First-principles data

## 10H-SiC [P3m1], +3.6% biaxial strain in the (0001) plane
PBEsol results
remark: without LO-TO splitting
top optical phonon: 911 cm-1
lab value: unstrained SiC (3-layer polytype, F-43m): highest zone-centre phonon = 795 cm⁻¹ (Raman)

## Pt3Au intermetallic [No. 221]
PBEsol results
energy of formation: 0.06 eV/atom

## barium tin oxide Ba2SnO4 [No. 62]
vdW-DF-cx results
remark: doubtful: it includes the strain energy of another functional's geometry
energy of formation: -2.53 eV/atom

## VPBr, sheet, -1% biaxial strain in its plane
r2SCAN results
remark: doubtful
work function: 4.06 eV

## Ag6ZnIn intermetallic [No. 123]
PET-MAD-S 1.6 (machine-learned potential) results
bulk modulus: 79 GPa

## Hf2Zr2N3 [R3m], -0.75% biaxial strain in the (10-10) plane
AM05 results
density of states within about 0.2 eV of the Fermi level: 0.576 states/eV per atom

## Cu4In3Sn [Pmm2], -2% uniaxial strain along [100]
PBE results
lattice constant a: 3.486 Å
lattice constant b: 4.190 Å
lattice constant c: 9.994 Å
density: 8.160 g/cm³
mean distance to the nearest neighbour: 2.667 Å
shortest distance from Sn to its first shell of neighbours: 2.768 Å

## cubic Cs2AgInBr6
LDA results
volume: 30.9 Å³/atom

## cobalt platinum fluoride CoPtF4 [No. 65]
PBEsol+U results
remark: doubtful: the run may have ended in a false, metastable or unconverged electronic or spin state
net moment: 0.17 μB/atom

## Ni4 P4 Sc5 Si2 [No. 71]
PBE results
lattice constant a: 3.807 Å
lattice constant b: 8.969 Å
lattice constant c: 13.03 Å

## Br1 P1 Sb1 Tl1 [No. 160], -0.8% biaxial strain in the (0001) plane
PBEsol results
lattice constant a: 3.941 Å
lattice constant c: 24.36 Å
density: 6.647 g/cm³
mean distance to the nearest neighbour: 2.868 Å
shortest distance from Tl to its first shell of neighbours: 3.083 Å
longest distance from Tl to its first shell of neighbours: 3.185 Å

## barium europium fluoride Ba3EuF8 [No. 99]
PBE+U results
largest spin moment on one atom: 6.740 μB

## gallium aluminum antimonide GaAlSb2 [No. 8], -2% biaxial strain in the (001) plane
PBE results
lattice constant a: 6.164 Å
lattice constant b: 5.473 Å
lattice constant c: 6.295 Å
density: 6.058 g/cm³
mean distance to the nearest neighbour: 2.804 Å
shortest distance from Al to its first shell of neighbours: 2.781 Å

## NaCl-type CsI, -3% biaxial strain in the (001) plane
PBE results
remark: doubtful
hole mass (harmonic mean over directions): 1.020 m_e

## TiPtSi [F-43m]
r2SCAN results
energy of formation: -1.06 eV/atom

## WCoCuAl intermetallic [No. 99]
PBEsol results
density of states within about 0.2 eV of the Fermi level: 0.569 states/eV per atom
mean Fermi velocity: 3.586 10⁵ m/s

## InGaAlAs3 [P3m1]
PBE+D3(BJ) results
volume: 24.7 Å³/atom

## Cs2LiVS4 [Fddd], -1.2% uniaxial strain along [010]
GLLB-SC results
mean electron mass: 1.77 m_e

## Ge1 O2 [No. 119], +1% biaxial strain in the (100) plane
LDA results
calculated band gap: 4.11 eV
lab value: unstrained Ge1 O2 (rutile, P42/mnm): band gap = 4.68 eV

## A-type Y2O3 [P-3m1]
PBE0@PBE results
calculated band gap: 6.66 eV
lab value: Y2O3 (Ia-3): band gap = 5.6 eV (approximate value)

## α-HMnO2
PBE results
remark: doubtful: the cell's symmetry or starting geometry may have kept it from a lower structure
density of states within about 0.4 eV of the Fermi level: 0.319 states/eV per atom

## beta-FeB
r2SCAN results
net moment: 0.98 μB/atom
lab value: saturation moment per atom = 0.55 μB (beta-FeB type, 4 K, magnetometry)

## hafnium tin sulfide HfSnS4 [No. 8]
AM05 results
remark: doubtful: it includes the strain energy of another functional's geometry
energy of formation: -0.77 eV/atom

## O1 Sr2 Te1 [No. 166]
GW (G0W0@PBE) results
calculated smallest direct gap: 2.075 eV